crystal  space group  case  functional  remark  result  experiment
NbTaHfC$_{3}$  I4mm  -  HSE06 hybrid DFT  -  ΔH$_{f}$ -0.8 eV atom⁻¹  -
Li$_{2}$ZrY  Fm$\bar{3}$m  at the lattice parameters of YZrZn$_{2}$  DFT (PBEsol)  -  density of states within about 0.2 eV of the Fermi energy 1.327 states/eV per atom; direction-averaged ω$_{p}$ 3.832 eV; ρ$_{0λ}$ averaged over transport directions 10.70 10⁻¹⁶ Ω m²  -
RhSrO$_{6}$I  P312  -  DD-RSH-CAM  -  calculated VBM–CBM gap 4.9 eV  -
InAlCdO$_{4}$  Imma  -  HSE06 hybrid DFT  -  S-wave velocity of the polycrystalline material 3.229 km s⁻¹; Debye temperature from elastic constants 469.7 K  -
In2Al2SbAs3  P-4m2  -  LAK  doubtful  reciprocal of the direction-averaged inverse hole effective mass 0.167 m₀  -
A15 PdTi$_{3}$  -  -  BEEF-vdW  -  ΔH$_{f}$ -0.3 eV atom⁻¹  -
chalcopyrite MgSiAs2  I-42d  +1.8% shear strain between [001] and [100]  SevenNet-l3i5+D3(BJ) (machine-learned potential)  -  strain energy 0.692 meV atom⁻¹; tangential stress 0.532 GPa  -
indium orthophosphate  I4$_{1}$/amd  -  r2SCAN meta-GGA  -  cell volume per atom 11 Å³ per atom  InPO4 (Cmcm): volume = 11.75 Å³/atom (diffraction)
scheelite-type lanthanum orthoarsenate  -  -  PET-OMAD-S (machine-learned potential)  without LO-TO splitting  highest optical phonon frequency at Γ 788 cm-1  -
ordered WSi$_{0.75}$Ge$_{1.25}$  Imm2  pressure: 5 GPa  r2SCAN meta-GGA  -  longest Ge bond length in the first coordination shell 2.725 Å; relative volume variation -2.295 %  -
lead(II) titanate  P2$_{1}$/m  -  RS-DDH  -  calculated VBM–CBM gap 4.5 eV  -
kotulskite (palladium monotelluride)  -  ε_[1$\bar{1}$00] = -1.2%, uniaxial  DFT (PBEsol)  -  lowest zone-center optical phonon frequency (negative if imaginary) 75.87 cm-1  -